Volume: theory against experiment

Na2SrSnS4 (R3c)
- expt.: 24.32 Å³/atom (296 K, diffraction)
- calculated, DFT (r2SCAN): 24.6 Å³/atom

Sc3Ni2Si3 (Cmcm)
- expt.: 15.80 Å³/atom (diffraction)
- calculated, r2SCAN+rVV10: 15.49 Å³/atom
- calculated, DFT-PBE: 15.8 Å³/atom
- calculated, DFT-PBEsol: 15.3 Å³/atom
- calculated, DFT (r2SCAN): 15.61 Å³/atom

Fe2Al4Si5O18 (Cccm)
- expt.: 13.56 Å³/atom (298 K, diffraction)
- calculated, r2SCAN+U: 13.66 Å³/atom

C4H10N2O10Zn (C2/c)
- expt.: 8.90 Å³/atom (293 K, diffraction)
- calculated, r2SCAN+rVV10: 8.73 Å³/atom